At the GLLB-SC level, cubic Tl2TeCl6 [Fm-3m] (+2% strain along the [001] axis, no transverse cell relaxation) shows a hole effective mass m_h* harmonically averaged over directions of 2.637 m0.
According to HSEsol, trigonal KMgNiO6I [P312] ((0001) plane strained biaxially by +2.4%) has a magnetization M of 0.20 Bohr magnetons per atom.
According to PBE, hexagonal Ta5FeBi3 [P63/mcm] has a formation energy per atom of 0.50 eV/atom.
At the rev-vdW-DF2 level, tetragonal ordered In0.5Ga0.5Te [I4cm] shows a volume per atom of 30.1 Å^3/atom.
According to PBEsol, trigonal MgZn2O3 [P3m1] (under uniaxial strain of -1% in the [1-100] direction) has an effective mass of electrons of 0.22 m0.
At the PBEsol level, a two-dimensional (2D) nanosheet of ordered InTe0.25Se0.625S0.125 shows an electron affinity (EA) of 4.26 eV.
At the MACE-MPA-0 (machine-learned potential) level, hexagonal CrPb [P63/mmc] (remark: not the ground state; doubtful: it relaxed to a cell whose proportions differ from the given one's by over 8%) shows a volume per atom of 24.1 Å^3/atom.
According to PBE+D4, rhombohedral ordered Mg0.2Zn0.8S [R3m] ((0001) plane strained biaxially by -1.5%) has an effective mass of electrons of 0.18 m0.
In the lab, SiO2 (P42/mnm) shows a highest zone-centre phonon of 966.2 cm⁻¹ (Raman). According to PBE, cubic silicon(IV) oxide [P213] (remark: without LO-TO splitting) has a highest optical phonon frequency at Γ of 1205 cm-1.
According to PET-OMAD-S (machine-learned potential), AgAuI2 [P3m1] has a volume per atom of 33.0 Å^3/atom.
According to rev-vdW-DF2, trigonal PbSiCSn [P3m1] (pressurized to 4.5 GPa) has a calculated E_gap of 0.00 eV.
Measurements on AgI (P63mc) find a band gap of 2.8 eV. At the GW (G0W0@PBE) level, rocksalt silver monoiodide shows a calculated E_g^dir of 3.588 eV.
According to WC, a two-dimensional (2D) nanosheet of SnZrS2Te2 (remark: doubtful) has an electron work function of 4.99 eV.
According to PBEsol, orthorhombic scandium orthotantalate [Cmc21] has a volume per atom of 12.6 Å^3/atom.
At the r2SCAN level, AsSb3 [Cm] (+0.5% biaxial strain in the (100) plane) (remark: doubtful) shows a N(E) within ~0.2 eV of E_F of 0.040 states/eV per atom.
At the CHGNet 0.3.0+D3(BJ) (machine-learned potential) level, Sc3InN4 [Pm-3m] (-1.6% biaxial strain in the (001) plane) shows an E_strained − E_unstrained of 4.916 meV atom⁻¹ and an average in-plane stress (σ_xx + σ_yy)/2 (tensile > 0) of -4.484 GPa.
At the PBEsol level, trigonal ordered Ge0.75Sn0.25 [P-3m1] ((0001) plane strained biaxially by +1.6%) shows a lowest optical-branch frequency at the BZ center (negative for an imaginary mode) of 34.48 cm-1.
In experiments on unstrained CuI (F-43m), the volume is 27.74 Å³/atom (diffraction). At the MACE-MPA-0+D3(BJ) (machine-learned potential) level, trigonal copper monoiodide [P3m1] ((0001) plane strained biaxially by +1%) shows a volume per atom of 25.7 Å^3/atom.
According to WC, Ta3SbN4O4 [Cm] has a calculated E_g^dir of 2.336 eV.
At the PBE level, rhombohedral AgCu7O4 [R-3m] (under uniaxial strain of -4.5% in the [1-100] direction) shows a volume per atom of 14.0 Å^3/atom.
At the rev-vdW-DF2 level, trigonal Zr3Pb3C4Ge2 [P3m1] shows a formation energy per atom of 0.50 eV/atom.
According to rev-vdW-DF2, Mn4SeTe3 [Pmm2] has a cell length a of 4.062 Å, a length of lattice vector b of 4.064 Å, a lattice parameter c of 12.05 Å, a ρ_calc of 5.687 g cm⁻³, an avg. NN distance r_NN of 2.587 Å and a d_min(Te–first shell) of 2.652 Å.
According to PBEsol, half-Heusler ScPdSb [F-43m] ((110) plane strained biaxially by +2.25%) (remark: without LO-TO splitting) has a highest optical phonon frequency at Γ of 214 cm-1.
According to PBEsol, a two-dimensional (2D) nanosheet of gallium monotelluride (+4% in-plane uniaxial strain perpendicular to the shortest lattice vector, other dimensions fixed) has a hole effective mass m_h* harmonically averaged over directions of 0.351 m0, an E_strained − E_unstrained of 7.028 meV atom⁻¹ and a 2D uniaxial stress σ (positive in tension) of 1.506 N/m.
Experiment gives GeTe (R3m) a band gap of 0.6 eV (distorted rock salt). According to r2SCAN+rVV10, α-germanium(II) telluride has a calculated E_gap of 0.53 eV.
At the PBE level, Sm3Fe13B2 [P6/mmm] shows a formation energy per atom of -0.12 eV/atom.
At the PBEsol level, trigonal W2Mo [P-3m1] ((0001) plane strained biaxially by +0.75%) shows a calculated E_gap of 0.00 eV.
At the PET-OMat-S (machine-learned potential) level, trigonal Pb5HgSe5Te [P3m1] shows a volume per atom of 37.0 Å^3/atom.
According to PET-OMAD-S (machine-learned potential), monoclinic ordered Sn0.125Si0.875C [Pm] ((001) plane strained biaxially by +0.75%) has an E_strained − E_unstrained of 1.949 meV atom⁻¹ and an average in-plane stress (σ_xx + σ_yy)/2 (tensile > 0) of 3.742 GPa.
According to PBE, trigonal RuNi3Si2 [P-3m1] has a ρ_calc of 7.985 g cm⁻³, an avg. NN distance r_NN of 2.373 Å, a cell length a of 3.930 Å, a lattice parameter c of 5.183 Å and a mean distance d_avg of the 14 nearest atoms from the Ru site of 2.633 Å.
At the PET-MAD-S 1.6 (machine-learned potential) level, rhombohedral TaTi4C5 [R-3m] shows a volume per atom of 10.4 Å^3/atom.
At the SevenNet-l3i5 (machine-learned potential) level, monoclinic ordered Sn0.25Si1.25Ge0.5C [Cm] (remark: without LO-TO splitting) shows a highest optical phonon frequency at Γ of 718 cm-1.